[DFT-PBEsol] rhombohedral In₂Zn₅ (space group No. 166): mean atomic volume = 18.4 Å3/atom
[optB88-vdW] Mg2In3 (space group R-3m) (remark: doubtful: it includes the strain energy of another functional's geometry): formation enthalpy = -0.05 eV/atom
[BLYP] cubic perovskite AgTaO₃: mean atomic volume = 13.1 Å3/atom [experiment: AgTaO3 (R3c): volume = 12.10 Å³/atom (diffraction)]
[DFT-PBEsol] trigonal RbLiGeF₆ (space group No. 149) (remark: doubtful): hole eff. mass (directional harmonic avg.) = 7.798 m₀